Computed values

DFT (r2SCAN) run on Zr2Mn3Be14 (R-3m) finished: mean atomic volume = 10.6 Å^3/atom
DFT (r2SCAN) run on Co6Mn3Ge2P (P-3m1) finished: mean atomic volume = 11.3 Å^3/atom
DFT (r2SCAN) run on Al2Ge2O7 (P-1) finished: mean atomic volume = 9.1 Å^3/atom; vs lab value: Al2Ge2O7 (C2/c): volume = 11.39 Å³/atom (diffraction)
DFT-PBEsol run on LaCr2Th2N6 (I4/mmm) finished: mean atomic volume = 12.8 Å^3/atom
DFT (r2SCAN) run on ZrB8 (R-3m) finished: mean atomic volume = 8.1 Å^3/atom
r2SCAN+U run on FeTiB2O6 (R-3) finished: mean atomic volume = 9.3 Å^3/atom
r2SCAN+rVV10 run on TaGa2Cu2Se5 (Cm) finished: mean atomic volume = 21.4 Å^3/atom
r2SCAN+rVV10 run on GaHg5P2O (P-1) finished: mean atomic volume = 22.6 Å^3/atom
r2SCAN+rVV10 run on CoNiMgCuSe4 (P2_1/m) finished: mean atomic volume = 19.0 Å^3/atom
DFT (r2SCAN) run on FeCoIr2 (P4mm) finished: mean atomic volume = 12.9 Å^3/atom
DFT (r2SCAN) run on ScAlSiO5 (Pmma) finished: mean atomic volume = 10.8 Å^3/atom
DFT (r2SCAN) run on RhFeYGe2 (P4/nmm) finished: mean atomic volume = 17.2 Å^3/atom
DFT (r2SCAN) run on Be19SiO2N10 (P6_3/mmc) finished: mean atomic volume = 7.2 Å^3/atom
DFT (r2SCAN) run on Ca2NiAs2 (C2/m), no spin finished: mean atomic volume = 20.9 Å^3/atom
DFT (r2SCAN) run on Pd2Ca2O5 (P2_1/c) finished: mean atomic volume = 12.5 Å^3/atom
DFT (r2SCAN) run on Co4SbTe3 (P6_3/mmc), non-spin-polarized finished: mean atomic volume = 17.0 Å^3/atom
DFT (r2SCAN) run on Lu2Zn2O5 (I41/a) finished: mean atomic volume = 12.9 Å^3/atom
DFT (r2SCAN) run on Ba2AgTaO5 (R3) finished: mean atomic volume = 16.7 Å^3/atom
DFT (r2SCAN) run on Fe2(P2O7)Cl2 (C2) finished: mean atomic volume = 17.7 Å^3/atom
r2SCAN+U run on CoBiSrSbO6 (Pc) finished: mean atomic volume = 12.9 Å^3/atom
r2SCAN+rVV10 run on Ga2PtSiS6 (P4_2/m) finished: mean atomic volume = 20.2 Å^3/atom
DFT (r2SCAN) run on Ga4Ge3 (C2/m) finished: mean atomic volume = 21.2 Å^3/atom
r2SCAN+rVV10 run on ReUO6 (P-3) finished: mean atomic volume = 14.1 Å^3/atom
r2SCAN+rVV10 run on Zr2PON (Pmma) finished: mean atomic volume = 14.4 Å^3/atom